Calculated properties

| Formula | Space group | Case | experimental value | Theory | Result |
|---|---|---|---|---|---|
| M'-YTaO4 | - | - | YTaO4 (C2/c): optical gap 5.0 eV (single crystal, absorption edge from Tauc plots of polarized transmittance) | G0W0 from r2SCAN | minimum direct gap from r²SCAN-based G₀W₀ 6.73 eV; E_g,dir − E_g (G0W0 on r2SCAN) 0.43 eV |
| Hg4SiO4 | No. 88 | start: r²SCAN | - | G0W0 from r2SCAN | minimum direct gap from r²SCAN-based G₀W₀ 2.32 eV; E_g,dir − E_g (G0W0 on r2SCAN) 0.00 eV |
| RbBO2 | R-3c | - | - | G0W0 from r2SCAN | minimum direct gap from r²SCAN-based G₀W₀ 7.31 eV; E_g,dir − E_g (G0W0 on r2SCAN) 0.00 eV |
| alpha-Na2MoO4 | - | start: r²SCAN | optical gap 4.57 eV (absorption edge from [F(R)hv]^2 plot, UV-Vis diffuse reflectance) | G0W0 from r2SCAN | minimum direct gap from r²SCAN-based G₀W₀ 7.51 eV; E_g,dir − E_g (G0W0 on r2SCAN) 0.04 eV |
| Sc2CF2 | No. 164 | - | - | G0W0 from r2SCAN | minimum direct gap from r²SCAN-based G₀W₀ 2.57 eV; E_g,dir − E_g (G0W0 on r2SCAN) 0.42 eV |
| MgSb2O6 | No. 136 | start: r²SCAN | optical gap 4.3 eV (powder, optical) | G0W0 from r2SCAN | minimum direct gap from r²SCAN-based G₀W₀ 3.95 eV; E_g,dir − E_g (G0W0 on r2SCAN) 0.00 eV |
| AcAsO4 | P21/c | start: r²SCAN | - | G0W0 from r2SCAN | minimum direct gap from r²SCAN-based G₀W₀ 7.18 eV; E_g,dir − E_g (G0W0 on r2SCAN) 0.15 eV |
| Ca2GaPaO6 | No. 14 | - | - | G0W0 from r2SCAN | minimum direct gap from r²SCAN-based G₀W₀ 6.28 eV |
| NaInO2 | No. 141 | start: r²SCAN | NaInO2 (rhombohedral delafossite, R-3m): band gap 3.9 eV (powder, diffuse reflectance spectroscopy) | G0W0 from r2SCAN | minimum direct gap from r²SCAN-based G₀W₀ 4.01 eV; E_g,dir − E_g (G0W0 on r2SCAN) 0.40 eV |
| BeScAlO4 | No. 62 | - | - | G0W0 from r2SCAN | minimum direct gap from r²SCAN-based G₀W₀ 8.17 eV; E_g,dir − E_g (G0W0 on r2SCAN) 0.00 eV |
| K2NiF4-type K2ZnF4 | - | - | - | G0W0 from r2SCAN | minimum direct gap from r²SCAN-based G₀W₀ 10.49 eV; E_g,dir − E_g (G0W0 on r2SCAN) 1.72 eV |
| RuSi4P4 | No. 1 | start: r²SCAN | - | G0W0 from r2SCAN | minimum direct gap from r²SCAN-based G₀W₀ 2.40 eV; E_g,dir − E_g (G0W0 on r2SCAN) 0.43 eV |
| RaAcGaO4 | No. 107 | - | - | G0W0 from r2SCAN | minimum direct gap from r²SCAN-based G₀W₀ 4.96 eV; E_g,dir − E_g (G0W0 on r2SCAN) 0.14 eV |
| ZnBe2O3 | No. 36 | - | - | G0W0 from r2SCAN | minimum direct gap from r²SCAN-based G₀W₀ 6.87 eV; E_g,dir − E_g (G0W0 on r2SCAN) 0.12 eV |
| orthorhombic perovskite KCdF3 | - | - | - | G0W0 from r2SCAN | minimum direct gap from r²SCAN-based G₀W₀ 7.21 eV; E_g,dir − E_g (G0W0 on r2SCAN) 0.00 eV |
| RbLiZnO2 | No. 15 | start: r²SCAN | - | G0W0 from r2SCAN | minimum direct gap from r²SCAN-based G₀W₀ 4.99 eV; E_g,dir − E_g (G0W0 on r2SCAN) 0.00 eV |